r²SCAN predicts that AlB$_{2}$NP$_{2}$ (P3m1) has a volume of 11.2 Å³/atom.
GGA-PBEsol predicts that BaMnO$_{6}$SrW (F$\bar{4}$3m) (at p = 8 GPa) has a volume of 11.9 Å³/atom.
DFT-LDA gives HfZrNi2Si4 (Pm) (+1.5% biaxial strain in the (001) plane) a volume of 13.8 Å³/atom.
GGA-PBEsol predicts that CaO$_{6}$PbTi$_{2}$ (I$\bar{4}$2m) has a volume of 11.6 Å³/atom.
PET-OMat-S (machine-learned potential) gives ordered Zn$_{0.5}$Cd$_{0.5}$Ge$_{0.5}$Si$_{0.5}$O$_{3}$ (R3) (uniaxial [0001] strain of +1%) a volume of 10.8 Å³/atom.
DFT-LDA gives Ge$_{5}$Si (I$\bar{4}$m2) a volume of 21.8 Å³/atom.
PET-MAD-S 1.6 (machine-learned potential) gives Sr2HfSnS6 (P4/mmm) (at 2.5 GPa) a volume of 23.7 Å³/atom.
GFN1-xTB (tight binding) predicts that RuCo4Si10 (C2/m) has a volume of 14.2 Å³/atom.
MEAM (force field) gives CoPd (P-6m2) (-2.4% uniaxial strain along [11-20]) a volume of 13.0 Å³/atom.
PBE+U predicts that CdFe$_{4}$Li$_{3}$O$_{8}$ (C2/m) has a volume of 10.2 Å³/atom.
DFT-LDA gives AlPS4 (I222) (+2.4% biaxial strain in the (001) plane) (remark: doubtful: it relaxed to a cell whose proportions differ from the given one's by over 8%) a volume of 22.8 Å³/atom. In the lab, unstrained AlPS4 (P222) shows a volume of 23.99 Å³/atom (diffraction).
vdW-DF-cx gives K2NiF4-type Ca$_{2}$O$_{4}$Si ((110) plane strained biaxially by +2%) a volume of 11.1 Å³/atom. Experimentally, unstrained Ca2O4Si (P21/c) has a volume of 12.32 Å³/atom (diffraction).
EAM (force field) gives Co$_{3}$Ni (P$\bar{6}$m2) a volume of 11.0 Å³/atom.
GGA-PBEsol gives Nb$_{2}$S$_{10}$TaV (Cm) a volume of 23.1 Å³/atom.
GGA-PBEsol predicts that HgSTe$_{5}$Zn$_{5}$ (Cm) has a volume of 27.4 Å³/atom.
PET-OMAD-S (machine-learned potential) predicts that zinc-blende CdTe ((001) plane strained biaxially by +1.5%) has a volume of 34.6 Å³/atom. As measured, unstrained CdTe (F-43m) has a volume of 34.01 Å³/atom (diffraction).
r2SCAN+rVV10 gives NaNbO$_{3}$ (R3m) ((0001) plane strained biaxially by +2.4%) a volume of 12.7 Å³/atom. Measurements on unstrained NaNbO3 (Pbcm) find a volume of 11.88 Å³/atom (diffraction).
SCAN gives GaP (P4/mmm) a volume of 16.0 Å³/atom. When GaP (F-43m) is measured, the volume is 20.24 Å³/atom (diffraction).
PET-OMat-S (machine-learned potential) predicts that C$_{2}$HfSi (P3m1) has a volume of 13.3 Å³/atom.
PET-OMat-S (machine-learned potential) predicts that NbZr2HfO8 (P-4m2) (-3% (110) biaxial strain) has a volume of 10.8 Å³/atom.
GGA-PBEsol predicts that SnVSe4 (Pc) has a volume of 22.1 Å³/atom.
PET-MAD-S 1.6 (machine-learned potential) gives Ag$_{2}$GaSn (Fm$\bar{3}$m) (at p = 12 GPa) a volume of 17.3 Å³/atom.
GGA-PBE gives Al2CS (R3m) (-1% biaxial strain in the (0001) plane) a volume of 15.5 Å³/atom.
GGA-PBEsol gives ordered Ge$_{0.125}$Si$_{0.875}$ (Amm2) a volume of 20.4 Å³/atom.